Formula, Symmetry, Case, Functional, Remark, Result, expt.
Mg2Cd3ZnS6, P2/m, -3% uniaxial strain along [001], r2SCAN meta-GGA, doubtful: the cell's symmetry or starting geometry may have kept it from a lower structure, calculated smallest valence-to-conduction band gap at the same k-point 1.397 eV, -
Co3MoW2, Pmm2, under 6 GPa, PBEsol+DMFT, -, largest lasting magnetic moment of any d shell in the paramagnetic regime 0.324 μ_B; largest instantaneous d-shell magnetic moment 1.746 μ_B; QP mass enhancement 1.411, -
PtNbS2Se2, Pm, under 3 GPa, r2SCAN+D3(BJ), doubtful, largest Pt–ligand distance in the first coordination shell 2.587 Å, -
Mg3PdAu5Zn3, Imm2, +1% uniaxial strain along [100], r2SCAN meta-GGA, -, average DOS within approximately ±0.4 eV of the Fermi level 0.249 states/eV per atom; total energy per atom referenced to zero strain 0.496 meV/atom; uniaxial normal stress (compression negative) 0.600 GPa, -
CSe2 (carbon diselenide), Pa-3, under 1 GPa, rVV10, -, atomic volume 26.7 Å3/atom, -
C8H20Cu2I2N4S4, P-1, "(010) biaxial strain, ε = +0.75%", HSE06+D3, -, largest N–ligand distance in the first coordination shell 1.017 Å, -
Ag2Mg2Sr3P4, P-3m1, -, TASK, -, electron effective mass m* 0.47 m0, -
C15H10Te2, P-1, -, r2SCAN meta-GGA, doubtful: it includes the strain energy of another functional's geometry, formation energy per atom 0.08 eV per atom, -
NiMnBaAs2, I-4m2, "spiral magnetic structure, 120° turn angle", r2SCAN meta-GGA, doubtful, ΔE vs. the calculation with initially parallel spins 23.51 meV per Mn atom, -
Hg3Zn4Te7, R3m, -3% biaxial strain in the (0001) plane, GW (G0W0@r2SCAN), -, calculated smallest valence-to-conduction band gap at the same k-point 0.668 eV, -
phenanthrene (C14H10), -, under 2 GPa, r2SCAN+D3(BJ), -, a-axis length 7.945 Å; b-axis length 5.669 Å; lattice constant c 8.980 Å; mass per unit volume 1.471 g/cm³; mean nearest-neighbour (NN) spacing 1.135 Å; shortest H nearest-neighbour distance 1.078 Å, "C14H10 (P21): a = 8.474, b = 6.172, c = 9.48 Å (299 K, X-ray diffraction, on the paper's own axes)"
VSn2Pt2S10, P-3m1, -, MACE-MPA-0+D3(BJ) (machine-learned potential), -, formation energy per atom -0.54 eV per atom, -
MnS2, P63mc, -, DFT-LDA, -, formation energy per atom -0.63 eV per atom, "MnS2 (Pa-3): formation enthalpy = -224 kJ/mol, or -0.774 eV/atom (298 K)"
TlAg2BaSe4, I-42m, -, HSE06 hybrid DFT, -, atomic volume 27.9 Å3/atom, -
CdHg3MgSe5, Imm2, at 1.5 GPa, HSE06 hybrid DFT, -, R at 589 nm 23.49 %; refractive index at 589 nm 2.802; refractive index at 193 nm 2.298; k (193 nm) 1.508, -
NbS (niobium(II) sulfide), P-6m2, "(10-10) biaxial strain, ε = -2%", HSEsol, -, atomic volume 14.6 Å3/atom, unstrained NbS (P-6m2): volume = 15.55 Å³/atom (diffraction)
TiCrMo2N4, P-3m1, -, MACE-MPA-0 (machine-learned potential), -, frequency of the lowest Γ-point optical mode (negative values denote imaginary frequencies) 117.8 cm-1, -
Te (tellurium), P2_1, -, rev-vdW-DF2, -, calculated energy band gap 0.15 eV, "Te (trigonal, P3121): band gap = 0.32 eV (quoted from earlier literature)"
IrAg2Br6, R-3, fixed Ag2IrCl6 cell, r2SCAN+D3(BJ), -, elastic constant C33 79.58 GPa; elastic constant C44 23.50 GPa; VRH Poisson's ratio 0.387, -
ordered Sr0.5Ca0.5LaAgS3, Pm, -, r2SCAN0, -, calculated smallest valence-to-conduction band gap at the same k-point 3.146 eV, -
RuW2Ta2, I4/mmm, -, HSE06 hybrid DFT, -, frequency of the lowest Γ-point optical mode (negative values denote imaginary frequencies) 107.4 cm-1, -
LiH4PCO3, P2_1/c, uniaxial strain ε = +1.2% along [010], r2SCAN+D3(BJ), -, atomic volume 9.6 Å3/atom, "unstrained LiH4PCO3 (P21/c): volume = 9.95 Å³/atom (85 K, diffraction)"
Al3AuIn3Ge2, P-62m, "(10-10) biaxial strain, ε = +2.4%", DFT (PBEsol), -, atomic volume 20.3 Å3/atom, -
Ca2HfO4, I4/mmm, -, DFT (PBEsol), -, frequency of the lowest Γ-point optical mode (negative values denote imaginary frequencies) -127.0 cm-1; average ε_∞ 4.173; static refractive index n(0) averaged over directions 2.043; signed birefringence (n_ε − n_ω) 0.055, -